DFT results

* RuRhGa2 (Fm-3m): DFT (LDA) V/N 13.0 A^3/atom
* AgPtCuAl (Pmmm): r2SCAN+SOC V/N 14.4 A^3/atom
* tetragonal In4AuAg (P4/mmm): DFT-PBEsol V/N 23.4 A^3/atom
* HfZr2WN4 (Pmm2): DFT-r2SCAN V/N 11.3 A^3/atom
* tetragonal RuHf2 (I4/mmm): DFT-r2SCAN V/N 18.4 A^3/atom
* cubic SnAlY6C2 (Fm-3m): MACE-MPA-0 (machine-learned potential) V/N 23.2 A^3/atom
* tetragonal Pd3Co (P4/mmm), (001) biaxial strain, ε = -1%: SOGGA V/N 13.4 A^3/atom
* monoclinic MgAs2O4 (C2/m): DFT-r2SCAN (remark: doubtful: two programs disagree under PBEsol) V/N 15.0 A^3/atom
* tetragonal HgNaSbS4 (I-4): DFT-HSE06 V/N 30.0 A^3/atom
* Ga3Al2P3N2 (R3m): r2SCAN+rVV10 V/N 16.3 A^3/atom
* tetragonal InRh2Ta2 (I4/mmm): DFT-PBEsol V/N 16.6 A^3/atom
* monoclinic HfZn2O4 (C2/m), (010) biaxial strain, ε = +0.5%: MACE-MPA-0+D3(BJ) (machine-learned potential) V/N 12.8 A^3/atom
* tetragonal CuAg2SbSe4 (I-42m): PET-MAD-S 1.6 (machine-learned potential) V/N 25.8 A^3/atom
* B1 ScSe, (001) biaxial strain, ε = +2%: DFT-HSE06 V/N 20.8 A^3/atom [experiment: unstrained ScSe (Fm-3m): volume = 20.09 Å³/atom (diffraction)]
* monoclinic AgLa2NaTe4 (P2/m): DFT-r2SCAN V/N 33.2 A^3/atom
* trigonal SnCoCuAu (P3m1): PET-OMat-S (machine-learned potential) V/N 17.5 A^3/atom
* tetragonal Sn2ZnTb (P4/nmm): DFT-r2SCAN V/N 23.3 A^3/atom
* rhombohedral SnPb4STe4 (R-3m), (10-10) biaxial strain, ε = -1%: PET-OMAD-S (machine-learned potential) V/N 31.1 A^3/atom
* tetragonal GaAgCd2Te4 (I-42m): DFT (LDA) V/N 30.9 A^3/atom
* tetragonal Co8Pd (I4/mmm): r2SCAN+rVV10 V/N 11.2 A^3/atom
* rhombohedral In4SrBa2O9 (R32): DFT-PBEsol V/N 15.1 A^3/atom
* tetragonal SnCdK2S4 (I-4): DFT (LDA) V/N 26.4 A^3/atom
* cubic Sr4O3 (P-43m): LAK V/N 27.1 A^3/atom
* tetragonal ZnLa2Ca (P4/mmm): PBEsol+D3(BJ) (remark: doubtful: it relaxed to a cell whose proportions differ from the given one's by over 8%) V/N 28.7 A^3/atom
* Hg2SeTe (R3m), +1.5% biaxial strain in the (11-20) plane: DFT-r2SCAN V/N 33.0 A^3/atom
* orthorhombic Ir5Re (Cmmm), (001) biaxial strain, ε = -1.5%: OFR2 V/N 13.9 A^3/atom
* rhombohedral CaSr3N2Br2 (R-3m): SevenNet-0 (machine-learned potential) V/N 24.0 A^3/atom
* Sb2S2Se (R-3m), -0.75% biaxial strain in the (0001) plane: HSE06+D3 V/N 25.1 A^3/atom
* tetragonal Al3GaP2Sb2 (P-4m2), -1% [001] uniaxial strain: MS-B86bl V/N 24.8 A^3/atom
* Zn5S3SeTe (R3m): r2SCAN+D3(BJ)-ATM V/N 21.6 A^3/atom
* tetragonal Ag3AuSc4 (P4/mmm): DFT-PBEsol V/N 19.2 A^3/atom
* CsIF6 (R-3m): mBEEF V/N 20.1 A^3/atom